Within DD-r²SCANH, NaSr2CsCl6 in R3 (cell parameters taken from NaSr2TlCl6) is found to have a calculated smallest direct gap of 8.615 eV.
Within rVV10, h-boron nitride in P63/mmc (shear strain of +1.5% between the [11-20] and [1-100] directions) (remark: without LO-TO splitting) is found to have a highest optical phonon frequency at Γ of 1331 cm^-1. Experimentally, unstrained BN (hexagonal, AA' stacking, P63/mmc) has a highest zone-centre phonon of 1366 cm⁻¹ (Raman spectroscopy).
Within PET-OMat-S (machine-learned potential), Fe3Al2Si in P-3m1 is found to have a G_VRH of 103.3 GPa, a Young's modulus (Voigt–Reuss–Hill average) of 261.6 GPa, a c11 of 349.1 GPa, a c12 of 119.8 GPa, a c13 of 92.62 GPa and a c33 of 367.6 GPa.
YPd4Ag in F-43m was studied in PBEsol, where its intrinsic resistivity at 300 K equals 23.5 uOhm cm.
Cs3Au2I in P4/mmm was studied in WC, where its V/N equals 39.7 A^3/atom.
Within GFN1-xTB (tight binding), ordered Sn0.125Si0.875 in Amm2 (+1.5% [001] uniaxial strain) is found to have an energy relative to the unstrained structure of 1.270 meV/atom and a uniaxial stress (tension positive) of 1.208 GPa.
zinc aluminate spinel was studied in HSE06, where its calculated E_gap equals 5.99 eV.
La2GaGe in Fm-3m was studied in HISS+SOC, where its N(E) within ~0.2 eV of EF equals 0.517 states/eV per atom and its mean Fermi velocity ⟨vF⟩ equals 5.666 10⁵ m/s.
SnLa2TiO6 in P21/c was studied in r²SCAN+rVV10 (remark: doubtful: it includes the strain energy of another functional's geometry), where its E_form equals -3.10 eV atom⁻¹.
Within PBEsol, HfZrAs2S2 in Imm2 is found to have a bulk elastic modulus of 114 GPa.
Within rVV10, Ge2SeTe in R3m (+3% uniaxial strain along [1-100]) (remark: without LO-TO splitting) is found to have a highest optical phonon frequency at Γ of 194 cm^-1.
Within DD-r²SCANH, Ca2VAsO7 in Cm (+1% uniaxial strain along [100]) is found to have a calculated E_gap of 6.98 eV.
Within r2SCAN, Cd2Al2O5 in R3m is found to have a directionally averaged hole effective mass (harmonic mean) of 2.638 mₑ.
CaRhNiGe2 in I-4m2 was studied in HSE06, where its lowest q = 0 optical phonon frequency ν_opt (minus sign if imaginary) equals 140.6 cm^-1.
Within PBEsol, SrYAuSTe2 in Cmcm is found to have a transverse wave speed cT in a polycrystalline solid of 2.047 km s⁻¹ and a Debye temperature from elastic constants of 227.7 K.
Within LDA, SrPt2Zn3 in P6/mmm is found to have a V/N of 17.3 A^3/atom.